With QSGW, we obtain for orthorhombic silicon phosphide (on the r2SCAN+rVV10 structure) a calculated minimum direct band gap of 2.46 eV. In experiments on it, the band gap is 1.71 eV. With PBE+D3, we obtain for monoclinic chromium monosulfide (remark: D3 may have made this false) a mean atomic volume of 16 Å3/atom. Experiment gives CrS (P63/mmc) a volume of 14.81 Å³/atom (diffraction). With PBE+D3, we obtain for orthorhombic SmCsGeSe4 (No. 19) a ΔE_f of -1.2 eV/atom. Calculations on cubic Mo4GaS8 with r²SCANh yield a calculated minimum direct band gap of 0.85 eV. Calculations on orthorhombic Zn2PN3 (No. 36) with rVV10 yield a lattice parameter a of 9.442 Å, a length of lattice vector b of 5.523 Å and a c-axis length of 5.018 Å. When it is measured, a = 9.418, b = 5.44, c = 4.948 Å (powder X-ray diffraction, on the paper's own axes). Calculations on hexagonal copper(I) hydride (No. 186) with optB88-vdW yield an elastic stiffness c33 of 148 GPa, an elastic stiffness c44 of 31.6 GPa and an elastic stiffness c66 of 31.8 GPa. With PBE0, we obtain for alpha-trimanganese tetraoxide (remark: in its own antiferromagnetic order) a net spin moment of 0.0 μB/atom. In the lab, it shows a saturation moment per atom of 0.264 μB (body-centred tetragonal). Calculations on GdIn3 (Pm-3m) with r²SCAN+rVV10 yield a cohesive energy (E_c) of 3.60 eV/atom. Calculations on monoclinic cobalt diphosphide (No. 14) with optB88-vdW yield a ΔE_f of -0.5 eV/atom. Calculations on AlB2-type TiB2 (P6/mmm) with PET-OMat (a learned potential that was trained on PBE), at its own relaxed structure and not DFT's yield a ΔE_f of -1.0 eV/atom. Measurements on TiB2 (P6/mmm) find a formation enthalpy of -1.03 eV/atom (C32, hexagonal). Calculations on hcp hafnium (No. 194) with r²SCAN+rVV10 yield a lattice parameter a of 3.186 Å and a c-axis length of 5.028 Å. Experimentally, it has a = 3.188, c = 5.044 Å (hcp (A3), 293 K). With r²SCANh, we obtain for dimorphite (tetraarsenic trisulfide) a mean atomic volume of 29 Å3/atom. Experimentally, As4S3 (Pnma) has a volume of 26.08 Å³/atom (diffraction).